{"compound": "C", "space_group": "Fd3̄m", "method": "RPBE", "volume per atom [Å³/atom]": 5.8, "observed": "volume 5.67 Å³/atom (293 K, diffraction)"}